We ran r²SCAN on PdCu5Au6 [P4/mmm] and found that its calculated bandgap energy is 0.00 eV.
We ran r²SCAN on Cd<sub>3</sub>Ti [P6<sub>3</sub>/mmc, No. 194] and found that its calculated bandgap energy is 0.00 eV.
When fluorite-type magnesium fluoride is calculated with HSE, the calculated bandgap energy is 8.71 eV. In the lab, MgF2 (P42/mnm) shows a band gap of 12.0 eV.
When Ti<sub>3</sub>B<sub>4</sub>C<sub>2</sub> [R-3m, No. 166] is calculated with r²SCAN, the calculated bandgap energy is 0.00 eV.
We ran HSE06+D3 on PbO (lead monoxide) [P4/ncc, No. 130] and found that its calculated bandgap energy is 2.71 eV. When PbO (tetragonal, P4/nmm) is measured, the band gap is 1.9 eV (indirect).
When CuBa<sub>4</sub>AsS<sub>3</sub> [P6<sub>3</sub>/mmc, No. 194] is calculated with HSE, the calculated bandgap energy is 1.03 eV.
When AlTi<sub>2</sub>C [R-3m, No. 166] is calculated with r²SCAN, the calculated bandgap energy is 0.00 eV. As measured, AlTi2C (MAX phase, P63/mmc) has a band gap of 0 eV (a metal, no gap).
When CdMg<sub>2</sub>TeSe<sub>2</sub> [Imm2, No. 44] is calculated with HSE, the calculated bandgap energy is 2.33 eV.
We ran r²SCAN on Ti3Ga [I4/mmm] and found that its calculated bandgap energy is 0.00 eV.
We ran r²SCAN on CoMn7O8 [F-43m] and found that its calculated bandgap energy is 0.28 eV.
When orthorhombic germanium monosulfide [Pnma, No. 62] is calculated with optB86b-vdW, the calculated bandgap energy is 1.07 eV. Experimentally, it has a band gap of 1.56 eV (orthorhombic layered alpha-GeS, 300 K, optical absorption).
We ran r²SCAN on MoNbO<sub>4</sub> [I4<sub>1</sub>md, No. 109] and found that its calculated bandgap energy is 0.00 eV.
When In3Ga3As2Se6 [Pm] is calculated with HSE, the calculated bandgap energy is 1.23 eV.
When As2O5 [Pnma] is calculated with r²SCAN, the calculated bandgap energy is 1.67 eV.
When MoSr<sub>3</sub>O<sub>6</sub> [P2<sub>1</sub>/c, No. 14] is calculated with r²SCAN, the calculated bandgap energy is 2.70 eV.
We ran HSE06+D3 on Rb<sub>7</sub>AsS<sub>2</sub> [Cmcm, No. 63] and found that its calculated bandgap energy is 1.23 eV.
When MgCa<sub>2</sub>TeO<sub>6</sub> [R3, No. 146] is calculated with HSE, the calculated bandgap energy is 5.35 eV.
We ran rev-vdW-DF2 on Cs2La2S3 [P-3m1] and found that its calculated bandgap energy is 0.00 eV.
When Pb2PtHfSn2O12 [P2/c] is calculated with HSEsol, the calculated bandgap energy is 1.79 eV.
When BiPr<sub>2</sub>LaO<sub>4</sub>I<sub>4</sub> [P4mm, No. 99] is calculated with HSE (remark: 4f levels left out), the calculated bandgap energy is 3.47 eV.
When ZnMgTlLiS<sub>4</sub> [I-4, No. 82] is calculated with HSE, the calculated bandgap energy is 2.68 eV.
When CuGa<sub>2</sub>O<sub>6</sub>P [C2, No. 5] is calculated with HSE, the calculated bandgap energy is 3.34 eV.
We ran r²SCAN on TlPt3O4 [Fm-3m] and found that its calculated bandgap energy is 1.70 eV.
When VCuK<sub>2</sub>Se<sub>4</sub> [Fddd, No. 70] is calculated with HSE, the calculated bandgap energy is 1.92 eV.
We ran r²SCAN on BaSrTiO4 [P212121] (no spin) and found that its calculated bandgap energy is 4.87 eV.
We ran GW (G₀W₀@r²SCAN) on ZnMgO<sub>2</sub> [P4/mmm, No. 123] (start: r²SCAN) and found that its calculated bandgap energy is 4.18 eV. In the lab, Mg0.5Zn0.5O (alloy) shows a band gap of 4.5 eV (film, metastable solid solution).
We ran HSE on Mg3Nb4O12F2 [C2/c] and found that its calculated bandgap energy is 5.20 eV.
We ran HSE on BiIn<sub>3</sub>Rh<sub>6</sub>S<sub>4</sub> [P2/m, No. 10] and found that its calculated bandgap energy is 0.00 eV.
When Ca<sub>2</sub>CsNH<sub>2</sub> [P-3m1, No. 164] is calculated with r²SCAN+rVV10, the calculated bandgap energy is 0.69 eV.
We ran GW (G₀W₀@r²SCAN) on LiNH<sub>2</sub> (lithium amide) [P-42<sub>1</sub>m, No. 113] and found that its calculated bandgap energy is 6.57 eV.
We ran HSE on LuNaSiO<sub>4</sub> [Pnma, No. 62] and found that its calculated bandgap energy is 6.12 eV.
We ran G0W0 with spin-orbit coupling on Ca<sub>3</sub>GeSe<sub>2</sub>S<sub>2</sub> [R-3m, No. 166] and found that its calculated bandgap energy is 2.67 eV.